1. CH3NH3Br2 [P-1]: r2SCAN+D4 density 2.29 g/cm³, energy above competing phases 73 meV/atom
2. BaGdAuSe3 [Cmcm, orthorhombic]: r2SCAN+rVV10 bulk modulus 53 GPa
3. ScTiN2 [R-3m]: derived from ABINIT (r2SCAN) and from the RPA on formation and cohesion (on PBE's orbitals) correction by the RPA to the formation energy 0.15 eV per atom
4. barium trisulfide [P-42_1m, tetragonal]: diffusion Monte Carlo on cohesion (with LDA's fixed nodes, against r2SCAN) correction by diffusion Monte Carlo to the cohesive energy 0.00 eV per atom
5. magnesium manganite [I4_1/amd, tetragonal]: r2SCAN+U energy of formation -2.33 eV/atom
6. zirconium silicon telluride [P-3m1, trigonal]: r2SCAN+rVV10 net moment 0.00 μB/atom
7. Ti2TaB6 [P6/mmm, hexagonal]: DFT (PBE) calculated band gap 0.00 eV
8. (C3H3N3)2(I2) [P-1, triclinic]: HSE06 hybrid DFT calculated least direct gap 3.38 eV
9. CuAl [P6_3/mmc, hexagonal]: r2SCAN meta-GGA density 4.86 g/cm³, energy above competing phases 422 meV/atom, cohesive energy 3.56 eV/atom, states at Fermi level 0.28 per eV per atom; vs measured: CuAl (body-centered orthorhombic): density 5.13 g/cm³
10. Li3CuMn2S4 [P-42m, tetragonal]: DFT (PBE) calculated least direct gap 1.91 eV
11. YNb3O6 [Immm, orthorhombic]: r2SCAN meta-GGA net moment 0.00 μB/atom
12. FrRaBiThO6 [F-43m, cubic]: r2SCAN meta-GGA net moment 0.00 μB/atom
13. KNaFe4O7 [P6_3mc, hexagonal]: r2SCAN meta-GGA energy of formation -1.71 eV/atom
14. RaSr2TeO6 [I-4]: r2SCAN meta-GGA calculated band gap 4.01 eV
15. Cu(NH3)2Br [C2/c, monoclinic]: r2SCAN+rVV10 net moment 0.00 μB/atom
16. Mg2NiMn3O8 [C2/m]: r2SCAN meta-GGA density 4.55 g/cm³, energy above competing phases 44 meV/atom, cohesive energy 5.08 eV/atom
17. LuAu2Cd [Fm-3m, cubic]: r2SCAN meta-GGA density 14.17 g/cm³, energy above competing phases 3 meV/atom, cohesive energy 3.75 eV/atom, states at Fermi level 0.42 per eV per atom
18. α-zirconium nitride chloride [Pmmn, orthorhombic]: HSE06+D3 calculated least direct gap 2.94 eV, density 4.11 g/cm³, energy above competing phases 72 meV/atom; vs measured: ZrNCl (R-3m): smallest direct gap 3.4 eV (at an unstated temperature, by optical absorption)
19. tantalum dioxychloride [Cmcm, orthorhombic]: r2SCAN meta-GGA electronic permittivity by r2SCAN 4.72
20. TlFeCl3F [Amm2, orthorhombic]: r2SCAN+U+rVV10 volume 24.3 Å³/atom
21. K2NiF4-type Cs2CdCl4 [I4/mmm]: r2SCAN+rVV10 energy of formation -2.01 eV/atom; vs measured: formation enthalpy -1326 kJ/mol (powder, 298.1 K, solution calorimetry)
22. ThPt2Si2 [P4/nmm, tetragonal]: r2SCAN meta-GGA energy of formation -1.19 eV/atom
23. KAuTe [Pmma, orthorhombic]: HSE06 hybrid DFT calculated band gap 2.11 eV
24. LaTaSiO6 [C2221]: DFT (PBE) volume 14.3 Å³/atom